First-principles data

r²SCAN-L run on tetragonal YNbO4 (I41/a), +2% biaxial strain in the (001) plane finished: calculated lowest direct band-gap energy E_dir = 3.974 eV [experimental value: unstrained YNbO4 (C2/c): band gap = 4.4 eV (transmittance)]
HSE06 run on Cd2SiO4 (I4/mmm), lattice parameters set to Ca2SiO4 values finished: calculated lowest direct band-gap energy E_dir = 3.485 eV
HSE06 run on inverse spinel Mg2TiO4 (Imma) finished: calculated lowest direct band-gap energy E_dir = 4.385 eV
PBE0@PBE run on MgZn2InGaO6 (Pm), +1% biaxial strain in the (001) plane finished: calculated lowest direct band-gap energy E_dir = 3.410 eV
r²SCAN run on PbGe3SSe3 (Cm) finished: calculated lowest direct band-gap energy E_dir = 0.745 eV
r²SCAN run on Cs2CdGeTe4 (I-42m) finished: calculated lowest direct band-gap energy E_dir = 1.411 eV
r²SCAN+rVV10 run on ilmenite-type CaSnO3 finished: calculated lowest direct band-gap energy E_dir = 4.080 eV
rev-vdW-DF2 run on ordered WS0.75Se1.25 (Pm), -1.6% (001) biaxial strain finished: calculated lowest direct band-gap energy E_dir = 1.109 eV
HSE06 run on B3AlSb3As (Pmm2) finished: calculated lowest direct band-gap energy E_dir = 0.545 eV
DD-r²SCANH run on Li9BiSb2 (Immm), -0.75% (001) biaxial strain finished: calculated lowest direct band-gap energy E_dir = 1.568 eV
HSE06 run on YLu2TaO7 (Cmcm), +0.75% (001) biaxial strain finished: calculated lowest direct band-gap energy E_dir = 5.028 eV, energy difference ΔE with respect to the unstrained lattice = 1.316 meV atom⁻¹, avg. in-plane stress (+ = tension) = 2.263 GPa
r²SCAN run on ZnSiO3 (Ibam) (remark: doubtful: a label or description may not fit the structure that was computed) finished: calculated lowest direct band-gap energy E_dir = 4.181 eV
GW (G0W0@r²SCAN) run on Ge2Sn3ZnO6 (P4mm), under 1 GPa finished: calculated lowest direct band-gap energy E_dir = 1.796 eV
HSE06 run on CsCuBr3 (I4/mmm), [001] axis strained uniaxially by +1.6% finished: calculated lowest direct band-gap energy E_dir = 0.736 eV, energy difference ΔE with respect to the unstrained lattice = 0.535 meV atom⁻¹, longitudinal stress in uniaxial tension (+) or compression (−) = 0.262 GPa
r²SCAN run on ScCuHfSe4 (Imma) (remark: doubtful: the gap is so narrow that the bands may be crossed or inverted) finished: calculated lowest direct band-gap energy E_dir = 0.027 eV
PBEsol run on Li2MgCl4 (Cmmm) finished: calculated lowest direct band-gap energy E_dir = 5.792 eV
DD-r²SCANH run on TeSeO4 (Ima2), -3% biaxial strain in the (100) plane finished: calculated lowest direct band-gap energy E_dir = 4.694 eV
GW (G0W0@PBE) run on C5H4Br2OS2 (C2/c), under 3 GPa finished: calculated lowest direct band-gap energy E_dir = 3.735 eV
HSE06+D3(BJ) run on Te2I (C2/m) finished: calculated lowest direct band-gap energy E_dir = 1.183 eV, directionally averaged hole effective mass (harmonic mean) = 0.322 m_0
HSE06 run on SrNiH6 (R-3m) finished: calculated lowest direct band-gap energy E_dir = 3.617 eV, median ħω of optical transitions = 6.635 eV
CAM-B3LYP run on ordered PbSe0.5S0.5 (P4/mmm), under +4.5% shear between [001] and [110] finished: calculated lowest direct band-gap energy E_dir = 2.996 eV, energy difference ΔE with respect to the unstrained lattice = 4.048 meV atom⁻¹, stress in shear = 1.002 GPa [experimental value: unstrained PbSe0.5S0.5 (alloy, Fm-3m): band gap = 0.33 eV (300 K)]
HSE06 run on Cs4RbAuO2Te (P4/mmm) finished: calculated lowest direct band-gap energy E_dir = 2.262 eV
r²SCAN0 run on CdZnGeSe4 (I-4), -3% (001) biaxial strain finished: calculated lowest direct band-gap energy E_dir = 2.752 eV
HSE06 run on BaSr2Ti3O9 (P4/mmm), ε_biax = +1% in the (100) plane, all other strains zero finished: calculated lowest direct band-gap energy E_dir = 3.395 eV
LDA run on CaH2S2 (P-3m1) finished: calculated lowest direct band-gap energy E_dir = 3.648 eV
HSE06 run on NaTaF6 (Fm-3m), +3% (111) biaxial strain finished: calculated lowest direct band-gap energy E_dir = 8.579 eV, energy difference ΔE with respect to the unstrained lattice = 1.770 meV atom⁻¹, avg. in-plane stress (+ = tension) = 0.650 GPa
PBEsol+D3(BJ) run on BSb (P42/mnm), under +2.4% shear between [110] and [001] finished: calculated lowest direct band-gap energy E_dir = 0.620 eV
HSE06 run on ordered Hg0.375Zn0.625S0.75Te0.25 (P3m1), [0001] axis strained uniaxially by -0.5% finished: calculated lowest direct band-gap energy E_dir = 0.650 eV, energy difference ΔE with respect to the unstrained lattice = 0.173 meV atom⁻¹, longitudinal stress in uniaxial tension (+) or compression (−) = -0.457 GPa
r²SCAN0 run on FeC4O4 (Ibam), [100] axis strained uniaxially by +1% finished: calculated lowest direct band-gap energy E_dir = 4.247 eV
LDA run on In2Te5 (Cmc21) finished: calculated lowest direct band-gap energy E_dir = 0.889 eV
HSE06 run on BaWO4 (I41/amd) finished: calculated lowest direct band-gap energy E_dir = 6.130 eV, Voigt–Reuss–Hill shear modulus = 15.71 GPa, modulus of elasticity (Hill average) = 42.98 GPa, C11 = 97.91 GPa, C12 = 16.73 GPa, C13 = 34.65 GPa
HSE06+D3(BJ) run on C2H7N3O2 (P-1) finished: calculated lowest direct band-gap energy E_dir = 5.282 eV, directionally averaged hole effective mass (harmonic mean) = 3.646 m_0